First-principles data

Experiment gives CdP2Sn (I-42d) an electron mass of 0.036 m_e (chalcopyrite, 300 K). At the PBEsol level, CdP₂Sn chalcopyrite shows a CBM effective mass of 0.04 mₑ.
At the PET-OMat-S (machine-learned potential) level, AlSi₂Y (P3̄m1, #164) shows a bulk modulus K of 80 GPa.
At the LDA level, Pt₂ScSi₂ (I4/mmm, #139) shows a DOS within ~0.2 eV of EF of 0.555 states/eV per atom.
According to rMS-RPBEl, CaAuBi (P63/mmc) has a ΔHf of -0.68 eV/atom.
At the MACE-MPA-0 (machine-learned potential) level, InMg₂Y₃ (Cmmm, #65) shows a V/N of 27.2 A^3/atom.
According to mBEEF, Ta2Co3NiSi6 (R3m) has a DOS within ~0.4 eV of EF of 0.340 states/eV per atom.
Experimentally, MoN (P63mc) has a volume of 10.01 Å³/atom (diffraction). According to LDA, delta1-MoN has a V/N of 9.7 A^3/atom.
At the rev-vdW-DF2 level, MoTi3S4Se4 (P3m1) shows a ΔHf of -1.11 eV/atom.
According to GLLB-SC, SO2 (Aea2) (at 0.5 GPa) has a CBM effective mass of 3.04 mₑ.
At the AM05 level, Mg₆W (Fm3̄m, #225) (remark: doubtful: it includes the strain energy of another functional's geometry) shows a ΔHf of 0.39 eV/atom.
According to PBEsol, AlIn₄N₄Sb (Imm2, #44) has a V/N of 17.4 A^3/atom.
According to HSE06, rhombohedral Cr₂Se₃ (R3̄, #148) has a calculated electronic band gap of 0.00 eV.
At the HSE06 level, Ba8Sn3GeP8 (P1) shows a calculated electronic band gap of 0.86 eV.
At the MS0 level, AlAsGa₆Sb₆ (R3m, #160) (at 2 GPa) shows a DOS within ~0.4 eV of EF of 0.046 states/eV per atom.
According to r2SCAN, Co₂GeNb₂Si (Pmc2₁, #26) (at 4 GPa) has a DOS within ~0.4 eV of EF of 0.486 states/eV per atom.
According to optPBE-vdW, Ba3FeSn2O9 (P-3m1) (+0.8% uniaxial strain along [11-20]) has a V/N of 14.0 A^3/atom.